{"compound": "Nb3WCN3", "space_group": "P3m1", "system": "(11-20) surface, 5.9 Å film", "method": "HSE06", "density of states within about 0.2 eV of the Fermi level [states/eV per atom]": 0.446}
{"compound": "YMn₂Si₂", "space_group": "I4/mmm, No. 139", "system": "Ga on the Si site (Ga_{Si}), 10% Ga", "method": "MS1", "density of states within about 0.4 eV of the Fermi level [states/eV per atom]": 0.501, "spin polarisation near the Fermi level [%]": -30.72, "net spin moment of the cell [μB]": 20.56, "largest spin moment on one atom [μB]": 2.334}
{"compound": "Pt₃TeS₂Se₃", "space_group": "Cm, No. 8", "system": "two-dimensional (2D) nanosheet, 1 layer", "method": "BEEF-vdW", "remark": "doubtful", "ionization potential [eV]": 5.6}
{"compound": "In7GaAs5Sb3", "space_group": "Pm", "system": "neutral As-on-Sb antisite (site 2 of 3), 32-atom cell, from the pure elements", "method": "r2SCAN+SOC", "remark": "doubtful: it includes the strain energy of another functional's geometry", "formation energy [eV]": -0.3}
{"compound": "LaCr₂Si₂C", "space_group": "P4/mmm, No. 123", "expt.": "a = 4.063, c = 5.43 Å (polycrystal, powder XRD)", "method": "r²SCAN", "lattice constant a [Å]": 4.001, "lattice constant c [Å]": 5.433}
{"compound": "Ti₇CuAl₆", "space_group": "P2/m, No. 10", "system": "Mo on the Ti site (Mo_{Ti}) (site 2 of 4), 1 in 14", "method": "r2SCAN+SOC", "remark": "doubtful: it includes the strain energy of another functional's geometry", "substitution energy [eV]": 0.3}
{"compound": "Mg2Ga3AlO8", "space_group": "C2/m", "system": "neutral O vacancy (next to 1 Al, 1 Ga and 2 Mg), 28-atom cell, from the pure elements", "method": "MACE-MPA-0+D3(BJ) (machine-learned potential)", "formation energy [eV]": 5.8}
{"compound": "CoCuSn₂", "space_group": "P6̄m2, No. 187", "method": "PBEsol+DMFT", "largest lasting moment of a d shell in the paramagnet [μB]": 0.255, "largest instantaneous moment of a d shell [μB]": 1.388, "mass enhancement of the quasiparticles": 1.337}